Simulation summary

SnS2 (Fd-3m), (001) surface, 7.9 Å film by LDA (remark: doubtful: it includes the strain energy of another functional's geometry) => surface energy γ 0.5 J m-2
monoclinic Al$_2$CdSe$_4$ (C2, monoclinic) by mBJ => CBM effective mass 0.25 m_0
trigonal AlGa$_2$P$_3$ (11$\bar{2}$0) surface (P3m1, trigonal), 7.8 Å slab by HSE06@PBE => theoretical min. direct gap 2.339 eV
monoclinic SbPO$_4$ (P2$_1$/m, monoclinic), sheet, number of layers: 2 by PBE+D4 => ionization potential (IP) 6.5 eV
tetragonal TiLiO$_2$ (100) surface (I4$_1$/amd, tetragonal), 10.2 Å slab by PBEsol => DOS within ~0.2 eV of E$_F$ 0.375 states/eV per atom
monoclinic CrWSi$_4$ (C2/m, monoclinic), Co$_{Cr}$, site fraction 1/6 by r²SCAN => DOS within ~0.4 eV of E$_F$ 0.163 states/eV per atom
orthorhombic AlScN$_2$ (Cmmm, orthorhombic), V$_{Al}^{0}$, in-plane biaxial strain of +1.6%, (110) orientation (pseudocubic {100}), 32-atom simulation cell by r2SCAN+rVV10 => maximum local spin moment 0.071 μB
orthorhombic AuPtLa$_2$ (Amm2, orthorhombic), Sr$_{La}$ (next to 3 Au and 4 Pt), with 25% strontium by r2SCAN+rVV10 => DOS within ~0.4 eV of E$_F$ 0.696 states/eV per atom
tetragonal AlAs (I$\bar{4}$m2, tetragonal), P$_{As}$, +1.5% (001) epitaxial strain, dopant fraction 1/27 by rVV10 => theoretical maximum gap around the Fermi energy 1.315 eV, theoretical occupied-unoccupied gap 1.315 eV; vs measured: undoped AlAs (F-43m): band gap 2.16 eV
hexagonal Al$_5$Co$_2$ (P6$_3$/mmc, hexagonal), Co$_{i}^{0}$, supercell size: 28 atoms by r²SCAN => maximum atomic displacement in the host lattice 0.128 Å
zinc-blende GaAs (F-43m), B substituting for Ga, 1 in 16 by MACE-MPA-0 (machine-learned potential) => ΔE$_{sub}$ 1.7 eV
ordered Ba₀.₅Ca₀.₅SnO₃ (Fm-3m, cubic) by r²SCAN => shear modulus (VRH average) 100.3 GPa, E$_{VRH}$ 250.3 GPa, highest phonon frequency at q = 0 for the cell used in the calculation 816.7 1/cm, ν$_{VRH}$ 0.247, longitudinal wave velocity of the polycrystalline aggregate 6.921 km/s, polycrystalline transverse sound velocity 4.010 km/s
PtPdSi2 (P21/m), neutral Si vacancy (site 1 of 2), 32-atom cell by PBE => average outward displacement of the defect's nearest neighbors 0.010 Å, maximum atomic displacement in the host lattice 0.084 Å
monoclinic LuLa$_3$O$_6$ (Cm, monoclinic) by r²SCAN => theoretical maximum gap around the Fermi energy 4.297 eV, theoretical occupied-unoccupied gap 4.297 eV
orthorhombic Mo$_2$SSe$_3$ (Imm2, orthorhombic), V$_{Mo}^{0}$ (next to 2 S and 4 Se), pure-element reservoirs, 24-atom supercell by PET-OMat-S+D3(BJ) (machine-learned potential) => E$_{form}$ 5.4 eV
tetragonal Y$_2$O$_2$Te (100) surface (I4/mmm, tetragonal), 7.8 Å slab by HSE06 => electron affinity 1.9 eV